Compound & Symmetry & Functional & Remark & Result & experimental value \\
\hline
wurtzite CdS & - & DFT (PBE) & - & volume per atom 26.1 Å³/atom & volume 25.12 Å³/atom (diffraction) \\
BaFe$_{2}$HfO$_{6}$ & P4/mmm & DFT (PBEsol) & - & net spin moment 0.39 μB per atom & - \\
LiCrAsCl & P3m1 & MACE-MPA-0 (machine-learned potential) & without LO-TO splitting & top zone-centre optical mode 273 cm^-1 & - \\
CuH$_{3}$Sr & Pm-3m & DFT (PBEsol) & - & volume per atom 10.2 Å³/atom & - \\